Computed values

| Formula | Space group | System | Method | Remark | Calculated band gap [eV] | experiment |
|---|---|---|---|---|---|---|
| Cu2MgO3 | Cmmm | - | optB88-vdW | - | 0.0 | Cu2MgO3 (Pmmn): band gap = 1.0 eV |
| GeS | Imma | under an applied pressure of 6 GPa | r2SCAN+D3(BJ) | doubtful: the gap is so narrow that the bands may be crossed or inverted | 0.1 | GeS (Pnma) at ambient pressure: band gap = 1.65 eV |
| ZrSe3 | Cmcm | in the TiSe3 lattice | HSE06+D3(BJ) | - | 0.0 | unstrained ZrSe3 (ZrSe3 type, P21/m): optical gap = 1.25 eV |
| ScCa2SbO6 | Fm-3m | - | DD-RSH-CAM | - | 6.8 | - |
| Cu4PtNb | F-43m | - | r2SCAN | - | 0.0 | - |
| Ti2Sc2O7 | Fd-3m | - | r2SCAN0 | - | 5.0 | - |
| TiSeS4 | P2/m | -3.6% biaxial strain in the (100) plane | TASK | - | 0.8 | - |
| Al3Cu6Eu2Ba | C2/m | +3.6% (010) biaxial strain | HSE06 | - | 0.0 | - |
| Ag6PNbS8 | P-4m2 | - | HSE06 | - | 2.5 | - |
| VMnLi4As3O12 | P1 | - | PBEsol+U | - | 1.8 | - |
| In2Pt3 | P63/mmc | applied [0001]–[11-20] shear of +1.8% | r2SCAN | - | 0.0 | unstrained In2Pt3 (P63/mmc): band gap = 0 eV (a metal, no gap) |
| BiN2F5 | Immm | +3% biaxial strain in the (100) plane | HSE06+D3 | - | 4.5 | - |